DFT results

Calculations on Ce₂GdO₃ in P-3m1, trigonal with DFT-PBEsol yield an elastic tensor component C44 of 121.4 GPa, a maximum spin magnetic moment on a single atom of 6.718 μB, a Hill-averaged Poisson ratio of 0.262, a longitudinal wave speed cL in a polycrystal of 5.535 km s⁻¹, a vt (polycrystal) of 3.142 km s⁻¹ and a ΘD (elastic) of 425.5 K.
Calculations on Pb2ZrTiS6 in Amm2 with DFT-PBEsol yield a reciprocal of the direction-averaged inverse hole effective mass of 0.596 mₑ.
Calculations on WTaCSi in R3m, rhombohedral with DFT-r2SCAN yield a ρ of 12.41 g/cm³, a mean nearest-neighbour distance of 2.272 Å, a unit-cell parameter a of 3.104 Å, a lattice constant c of 19.49 Å and a mean distance between the tantalum site and the 3 closest atoms of 2.169 Å.
With DFT (LDA), we obtain for PtNiSi in F-43m a cell volume per atom of 13.9 Å^3/atom.
With DFT (LDA), we obtain for TaNbRu₆ in P4/mmm, tetragonal ((001) in-plane biaxial strain of +1.6%, no out-of-plane cell relaxation) a theoretical band gap Eg of 0.00 eV.
Calculations on a 2D sheet of InGaSe₂ (biaxial strain ε∥ = +4.8%) with PET-OMat-S (machine-learned potential) yield a lowest ω_opt(Γ) (< 0 if imaginary) of 42.44 cm⁻¹.
Calculations on SnSiO₄ in Cmmm, orthorhombic with DFT-PBEsol yield a lowest ω_opt(Γ) (< 0 if imaginary) of 135.0 cm⁻¹ and a direction-averaged optical dielectric constant of 4.078.
With DFT-PBE, we obtain for L12 Fe₃Ge (uniaxial [110] strain of -0.5%) a total magnetic moment per atom of 1.57 Bohr magnetons per atom. Experimentally, unstrained Fe3Ge (cubic, Pm-3m) has a saturation moment per atom of 1.65 μB.
Calculations on iron diantimonide in Pnnm, orthorhombic (-0.75% equibiaxial strain in (010)) with DFT-PBE (remark: doubtful) yield a N(E) within ~0.2 eV of EF of 0.459 states/eV per atom.
Calculations on a 2D sheet of Sb₂O₂ClBr (uniaxial strain εyy = +4.8%, y in-plane and ⊥ shortest lattice vector) with PET-OMat-S+D3(BJ) (machine-learned potential) yield an elastic strain energy of 4.722 meV atom⁻¹ and a 2D uniaxial stress σ (positive in tension) of 1.143 N/m.
Calculations on antifluorite sodium selenide with DFT-PBE yield a lowest ω_opt(Γ) (< 0 if imaginary) of 154.6 cm⁻¹ and a direction-averaged optical dielectric constant of 3.906.
With DFT-r2SCAN, we obtain for TaNb₃V₂N₆ in P3m1, trigonal (+0.75% equibiaxial strain in (0001)) a unit-cell parameter a of 2.913 Å, a lattice constant c of 16.76 Å, a ρ of 8.703 g/cm³, a mean nearest-neighbour distance of 2.176 Å, a minimum first-shell coordination distance d_min of Ta of 2.211 Å and a maximum first-shell Ta–neighbour separation r_max of 2.213 Å.
With PET-OMat-S (machine-learned potential), we obtain for Pr₂NiTiO₆ in Fm-3m, cubic an arithmetic mean of the Voigt and Reuss shear moduli of 83.42 GPa, a Young's modulus (Voigt–Reuss–Hill average) of 215.4 GPa, an elastic tensor component C11 of 309.9 GPa, an elastic tensor component C12 of 102.9 GPa and an elastic tensor component C44 of 72.20 GPa.
Calculations on Al₂PAs in R3m, rhombohedral (-1.2% equibiaxial strain in (0001)) with PET-MAD-S 1.6 (machine-learned potential) yield a cell volume per atom of 21.3 Å^3/atom.
With DFT-PBE, we obtain for PtPd in R-3m a ρλ figure of merit for basal-plane transport of 4.183 10⁻¹⁶ Ω m² and a c-axis resistivity scaling figure of merit (ρ0λ) of 4.670 10⁻¹⁶ Ω m².
Calculations on Ru₄SiPd in P-6m2, hexagonal with DFT-PBE yield a cell volume per atom of 14.1 Å^3/atom.
With GFN1-xTB (tight binding), we obtain for a 2D sheet of zirconium(IV) sulfide (remark: without LO-TO splitting) an ω_max(Γ) of 283 cm⁻¹.
With DFT-PBEsol, we obtain for TaW6 in C2/m (-1.2% biaxial strain in the (001) plane) a cell volume per atom of 15.7 Å^3/atom.
Calculations on Cu₆NiO₄ in P2₁2₁2, orthorhombic with PBE+U yield a maximum spin magnetic moment on a single atom of 1.750 μB.
With PET-OMat-S (machine-learned potential), we obtain for Mg₂CdZn₅Te₈ in R3m, rhombohedral a lowest ω_opt(Γ) (< 0 if imaginary) of 16.49 cm⁻¹.
Calculations on Cd₃Zn₂S₅ in I4/mmm, tetragonal with DFT-PBEsol yield an E_form of -0.52 eV atom⁻¹.
With DFT-PBE, we obtain for cuprous telluride in C2/c, monoclinic a minimum pair distance r_min around Cu sites of 2.503 Å.
Calculations on Mn₂FeCo in Pmm2, orthorhombic with DFT-PBE (remark: doubtful; without LO-TO splitting) yield an ω_max(Γ) of 313 cm⁻¹.
Calculations on a 2D sheet of GST124 (biaxial strain ε∥ = +2%) with WC (remark: doubtful: the gap is so narrow that the bands may be crossed or inverted) yield a theoretical band gap Eg of 0.09 eV.
Calculations on Nb2S3Se in P-3m1 with DFT-r2SCAN (remark: doubtful) yield a N(E) within ~0.4 eV of EF of 0.669 states/eV per atom.
Calculations on PdFe in R-3m with DFT-PBEsol yield a N(E) within ~0.2 eV of EF of 0.843 states/eV per atom, an average vF of 3.901 10⁵ m/s, a degree of spin polarisation around EF of -66.47 % and a maximum spin magnetic moment on a single atom of 2.838 μB. Experimentally, PdFe (CuAu (L1_0) type, ordered, P4/mmm) has an ordered moment of 2.9 μB (for Fe, extrapolated to 0 K, neutron diffraction and magnetization).
With GFN1-xTB (tight binding), we obtain for ZrTi6N7 in C2/m (remark: without LO-TO splitting) an ω_max(Γ) of 477 cm⁻¹.
Calculations on MnPbO₄ in Cmmm, orthorhombic (lattice parameters set to MnSnO₄ values) with DFT-PBE yield a maximum spin magnetic moment on a single atom of 2.707 μB.
Calculations on Li2ZrF6 in P-31m with DFT-PBEsol yield a lowest ω_opt(Γ) (< 0 if imaginary) of 161.2 cm⁻¹, a direction-averaged optical dielectric constant of 2.376, a direction-averaged n(0) of 1.542 and a signed birefringence (nε − nω) of 0.011.
Calculations on Ti₃C₂Si in P6₃/mmc, hexagonal with DFT-r2SCAN yield an elastic tensor component C33 of 371.1 GPa, an elastic tensor component C44 of 162.5 GPa, a Hill-averaged Poisson ratio of 0.190, a longitudinal wave speed cL in a polycrystal of 9.331 km s⁻¹, a vt (polycrystal) of 5.770 km s⁻¹ and a ΘD (elastic) of 827.4 K. Experimentally, it has a Poisson's ratio of 0.2 (298 K), a longitudinal speed of sound of 9100 m/s (312 MAX phase), a transverse speed of sound of 5570 m/s (312 MAX phase) and a Debye temperature of 813 K (polycrystal, from elastic constants, resonant ultrasound spectroscopy).
With HSEsol, we obtain for KBiTi2O6 in Fm-3m a theoretical band gap Eg of 2.67 eV. Experiment gives K0.5Bi0.5TiO3 (alloy, P4mm) an optical gap of 3.01 eV (ceramic, direct, UV-visible).
Calculations on WMo₂ReS₈ in Pmm2, orthorhombic (uniaxial [010] strain of +2.4%) with DFT-r2SCAN yield a N(E) within ~0.4 eV of EF of 0.223 states/eV per atom.